crystal & symmetry & system & method & remark & E$_{vac}$ − E$_{VBM}$ [eV] & measured \\
\hline
AuSrP & P2$_{1}$3 & (001) surface, 6.5 Å film & PBEsol & - & 3.58 & - \\
Zn$_{2}$Cd$_{2}$S$_{3}$Te & R3m & (11$\bar{2}$0) surface, 6.1 Å film & GAM & - & 5.60 & - \\
Cd$_{2}$KCsSb$_{2}$ & P$\bar{3}$m1 & (11$\bar{2}$0) surface, 9.6 Å film & TASK & - & 3.62 & - \\
ordered Ga$_{0.2}$Al$_{0.8}$N & Immm & (001) surface, 14.4 Å film & LAK & - & 4.75 & - \\
CdZn2SSe2 & I-4m2 & (100) surface, 10.0 Å film & r2SCAN & - & 5.87 & - \\
PdSrTe & I4$_{1}$md & (110) surface, 9.4 Å film & r2SCAN & - & 3.75 & - \\
KZn4P3 & R-3m & (11-20) surface, 4.0 Å film & HSE06 & - & 4.60 & - \\
LiNaTe & P4/nmm & (100) surface, 13.4 Å film & r2SCAN & - & 4.76 & - \\
AlIn$_{2}$ScN$_{4}$ & R3m & (11$\bar{2}$0) surface, 7.9 Å film & HSE06 & doubtful: the k-mesh, or the interpolation on it, may be too coarse & 4.66 & - \\
OsBiSe & P21/c & (010) surface, 6.4 Å film & TPSS & - & 4.45 & - \\
Cu$_{2}$YLaO$_{4}$ & P$\bar{3}$m1 & (11$\bar{2}$0) surface, 9.2 Å film & HISS+SOC & - & 4.97 & - \\
La$_{2}$SrS$_{2}$F$_{4}$ & I4/mmm & (100) surface, 6.0 Å film & MS0 & - & 4.61 & - \\
ordered In$_{0.2}$Ga$_{0.8}$Sb & I$\bar{4}$ & (100) surface, 4.9 Å film & HISS+SOC & - & 4.80 & - \\
LiC$_{2}$HO$_{2}$ & P$\bar{1}$ & (010) surface, 14.1 Å film & optB88-vdW & - & 6.61 & - \\
PtHfSe$_{2}$Te$_{2}$ & Cm & sheet, 1 layer & r2SCAN+D3(BJ) & doubtful & 5.05 & - \\
Zr3TiO8 & Cmmm & (010) surface, 10.2 Å film & LDA & - & 7.14 & - \\
WYN$_{3}$ & Ama2 & (100) surface, 3.7 Å film & TM & - & 4.23 & - \\
Sn$_{2}$ZrHfS$_{8}$ & I$\bar{4}$m2 & (100) surface, 8.3 Å film & HSE06 & - & 6.64 & - \\
VCsCl$_{6}$ & F$\bar{4}$3m & (110) surface, 7.1 Å film & HSE06 & - & 8.03 & - \\
HgAg$_{2}$GeSSe$_{3}$ & Cm & (010) surface, 12.4 Å film & HSE06 & - & 6.38 & - \\
HgZn3Se4 & P3m1 & (11-20) surface, 10.1 Å film & HISS & - & 6.36 & - \\
SnLiBr$_{3}$ & - & neutral Sn-site vacancy (VSn) in a sheet, 20-atom cell & PBEsol & doubtful & 6.09 & - \\
Na2CrO4 & I-42m & (100) surface, 5.5 Å film & HSE12s & - & 7.73 & - \\
AuYO & P4/nmm & (100) surface, 3.8 Å film & r2SCAN & - & 5.87 & - \\
GaInSTe & P$\bar{3}$m1 & sheet, 3 layers & HSE06+D3 & doubtful & 5.40 & - \\
12H-CdI$_{2}$ & P$\bar{3}$m1 & sheet, 1 layer & vdW-DF-cx & - & 6.42 & - \\
SnTiS$_{4}$ & Imma & (110) surface, 5.0 Å film & revTPSS & - & 6.09 & - \\
AlCoCl$_{6}$ & - & sheet & LDA & - & 6.70 & - \\
GaInAg$_{2}$Se$_{2}$Te$_{2}$ & C2 & (100) surface, 15.6 Å film & HSE06 & - & 5.83 & - \\
ZnSrO$_{2}$ & Pnma & (100) surface, 8.7 Å film & r2SCAN & - & 5.15 & - \\
alpha-SnSe & Pnma & sheet, 1 layer & MS2 & - & 4.53 & SnSe (orthorhombic (GeS-type, Pnma)): ionisation energy 4.92 eV ((100) face, XPS secondary cut-off) \\
Gd$_{2}$Si$_{2}$O$_{7}$ & P2$_{1}$/c & (010) surface, 16.5 Å film & vdW-DF2 & - & 6.55 & - \\